Computed values

* SrOs<sub>2</sub>O<sub>6</sub> (P-31m, trigonal): DFT-HSE06 calculated minimum vertical gap between the valence and conduction bands 2.47 eV, mass per unit volume 7.43 g/cm^3
* Cs<sub>2</sub>TlBiCl<sub>6</sub> (Fm-3m, cubic): DFT-HSE06 calculated minimum vertical gap between the valence and conduction bands 2.68 eV
* CoFe2TcO6 (R3): r2SCAN+U calculated minimum vertical gap between the valence and conduction bands 1.71 eV
* Ca<sub>3</sub>Al<sub>2</sub>P<sub>4</sub> (C2/c, monoclinic): DFT-HSE06 calculated minimum vertical gap between the valence and conduction bands 1.92 eV
* Cu<sub>2</sub>SiSe<sub>2</sub>S (Cc, monoclinic): DFT-HSE06 calculated minimum vertical gap between the valence and conduction bands 1.84 eV, mass per unit volume 4.77 g/cm^3
* RbKPdS6 (C2/m): r2SCAN+rVV10 calculated minimum vertical gap between the valence and conduction bands 1.19 eV
* CsHgCl3 (P213): DFT-PBE calculated minimum vertical gap between the valence and conduction bands 3.12 eV
* SrTiTeO<sub>6</sub> (P312, trigonal): DFT-HSE06 calculated minimum vertical gap between the valence and conduction bands 4.58 eV, mass per unit volume 4.77 g/cm^3, energy above the convex hull of competing phases -39 meV/atom
* Li6Cu2ZnO6 (C2/m): DFT-r2SCAN calculated minimum vertical gap between the valence and conduction bands 1.80 eV
* BaGa<sub>2</sub>SnSe<sub>6</sub> (P1, triclinic): DFT-HSE06 calculated minimum vertical gap between the valence and conduction bands 2.53 eV [experiment: BaGa2SnSe6 (trigonal, R3): band gap 1.95 eV]
* rhombohedral lead scandium niobate (R3, rhombohedral): DFT-HSE06 calculated minimum vertical gap between the valence and conduction bands 4.00 eV [experiment: Pb2ScNbO6 (alloy, Pm-3m): band gap 3.2 eV (optical absorption edge)]
* Ba3Tb2O5I2 (I4/mmm): DFT-HSE06 (remark: 4f levels left out) calculated minimum vertical gap between the valence and conduction bands 4.84 eV
* Cs<sub>2</sub>LiGdCl<sub>6</sub> elpasolite: DFT-HSE06 calculated minimum vertical gap between the valence and conduction bands 6.13 eV
* AlSiCN (P3m1, trigonal): DFT-r2SCAN calculated minimum vertical gap between the valence and conduction bands 4.78 eV
* yttrium oxybromide (Pmmn, orthorhombic): DFT-HSE06 calculated minimum vertical gap between the valence and conduction bands 5.70 eV
* Ag3VO4 (R3c): DFT-HSE06 calculated minimum vertical gap between the valence and conduction bands 2.53 eV